Ag1 Cs2 S4 V1 (No. 70), using the r2SCAN-rVV10 relaxed structure by QSGW -> calculated least direct gap 3.26 eV
tolbachite (cupric chloride) (No. 12) by HSE06 -> calculated least direct gap 3.04 eV
Pb1 Te3 Tl4 (No. 140) by r2SCAN0 -> calculated least direct gap 1.22 eV; vs experiment: band gap 0.19 eV (tetragonal, single crystal, ellipsometry / UV-vis diffuse reflectance)
rock salt lithium hydride, at the r²SCAN equilibrium geometry by HISS -> calculated least direct gap 4.60 eV
titanium dibromide (TiBr2) (No. 164) by B3LYP (remark: it relaxed far from the starting structure) -> calculated least direct gap 3.16 eV
dicalcium ferrite (Ca2Fe2O5) (No. 62) by PBE -> calculated least direct gap 0.39 eV
Cs1 O8 Te3 Y1 (No. 148), at the r²SCAN equilibrium geometry by DD-r2SCANH with spin-orbit coupling -> calculated least direct gap 5.72 eV
Br5 Rb1 Sn2 (No. 140) by HSEsol -> calculated least direct gap 3.21 eV; vs experiment: optical gap 3.2 eV (powder, optical spectroscopy)
Ga2SnGeS6 (Fdd2), on the r2SCAN+rVV10 structure by LC-ωPBE -> calculated least direct gap 6.95 eV
LiBa4Ga5Se12 (P-421c), on the r2SCAN+rVV10 structure by HSE06 with spin-orbit coupling -> calculated least direct gap 2.80 eV
Al1 O8 Te2 V1 (No. 14), using the r2SCAN-rVV10 relaxed structure by an optimally tuned hybrid with spin-orbit coupling -> calculated least direct gap 4.71 eV; vs experiment: band gap 2.9 eV (UV-vis diffuse reflectance)
rutile MnF2 (P42/mnm) by PBE -> calculated least direct gap 2.27 eV; vs experiment: band gap 9.0 eV (rutile)
CsCl-type CsAu (Pm-3m), on the r2SCAN structure by DD-RSH-CAM with spin-orbit coupling -> calculated least direct gap 1.62 eV
thallium cadmium sulfate (Tl2Cd2(SO4)3) (No. 198) by LAK -> calculated least direct gap 5.02 eV
Ge1 In2 Li2 S6 (No. 9), at the r²SCAN equilibrium geometry by G0W0 from r2SCAN -> calculated least direct gap 3.80 eV; vs experiment: band gap 3.45 eV (powder)
ErPdSb (F-43m) by r2SCAN0 (remark: 4f levels left out) -> calculated least direct gap 1.94 eV
rock salt NaCl, at the r²SCAN equilibrium geometry by CAM-B3LYP -> calculated least direct gap 9.51 eV; vs experiment: band gap 8.75 eV
Ge2 Na2 S6 Zn1 (No. 9), at the r²SCAN equilibrium geometry by HISS -> calculated least direct gap 4.01 eV; vs experiment: band gap 3.25 eV
Cd1 Na2 S4 Sn1 (No. 5), using the r2SCAN-rVV10 relaxed structure by DD-r2SCANH with spin-orbit coupling -> calculated least direct gap 3.83 eV
rutile SnO2 (P42/mnm), on the r2SCAN structure by DD-RSH-CAM with spin-orbit coupling -> calculated least direct gap 4.14 eV; vs experiment: band gap 3.7 eV (rutile, 0 K)
sulvanite copper niobium sulfide, at the r²SCAN equilibrium geometry by DD-r2SCANH with spin-orbit coupling -> calculated least direct gap 3.37 eV
rock salt strontium selenide (No. 225) by r2SCAN+rVV10 -> calculated least direct gap 3.18 eV; vs experiment: smallest direct gap 4.47 eV (NaCl type, single crystal, 2 K, direct gap at X point)
Al2 Ca3 O12 Si3 (No. 230) by BEEF-vdW -> calculated least direct gap 5.19 eV
chalcopyrite ZnSnAs2 (I-42d), on the r2SCAN+rVV10 structure by G0W0 from r2SCAN -> calculated least direct gap 0.70 eV; vs experiment: band gap 0.7 eV (polycrystal, thermal gap from Arrhenius slope of high-temperature conductivity)